Computed values

Q: What does HSE give for a random alloy of Lu0.5Tb0.5VO4 [I41/amd] (remark: 4f levels left out)?
A: The calculated bandgap is 4.5 eV.
Experiment gives undoped Lu0.5Tb0.5VO4 (alloy, I41/amd) a band gap of 3.0 eV (diffuse reflectance).

Q: What does r²SCAN give for Pr₂(HPO₃)₃·H₂O [P2₁/c, No. 14] (remark: 4f levels left out)?
A: The calculated bandgap is 6.2 eV.

Task: estimate the HSE result for a substitutionally disordered alloy of PtSeS [P3̄m1, No. 164].
Answer: calculated bandgap 0.7 eV

Task: estimate the HSE result for a substitutionally disordered alloy of Ta₂.₆₂₅Ru₀.₃₇₅N₅ [Cmcm, No. 63].
Answer: calculated bandgap 1.0 eV

Q: What does HSE give for a substitutionally disordered alloy of Gd₀.₅Y₀.₅TaO₄ [C2/c, No. 15]?
A: The calculated bandgap is 5.7 eV.

Q: What does HSE give for a substitutionally disordered alloy of Sc₂Te₀.₃₁₂S₂.₆₈₈ [Fddd, No. 70]?
A: The calculated bandgap is 1.5 eV.

Q: What does HSE give for a substitutionally disordered alloy of As₂S₀.₃₁₂Se₂.₆₈₈ [P2₁/c, No. 14]?
A: The calculated bandgap is 2.0 eV.

Q: What does r²SCAN give for CoNbO4 [C2/m]?
A: The calculated bandgap is 1.2 eV.

Q: What does r²SCAN give for Sn₄Rh [P3₁21, No. 152]?
A: The calculated bandgap is 0.0 eV.

Task: estimate the HSE result for a substitutionally disordered alloy of Hf₀.₆₂₅Mo₀.₃₇₅O₂ [P2₁/c, No. 14].
Answer: calculated bandgap 2.5 eV

Task: estimate the HSE result for a substitutionally disordered alloy of In₀.₆₂₅Ga₀.₃₇₅Se [P6₃/mmc, No. 194].
Answer: calculated bandgap 1.4 eV

Task: estimate the HSE result for a substitutionally disordered alloy of Ni₀.₇₅Mg₁.₂₅V₂O₇ [P2₁/c, No. 14].
Answer: calculated bandgap 4.1 eV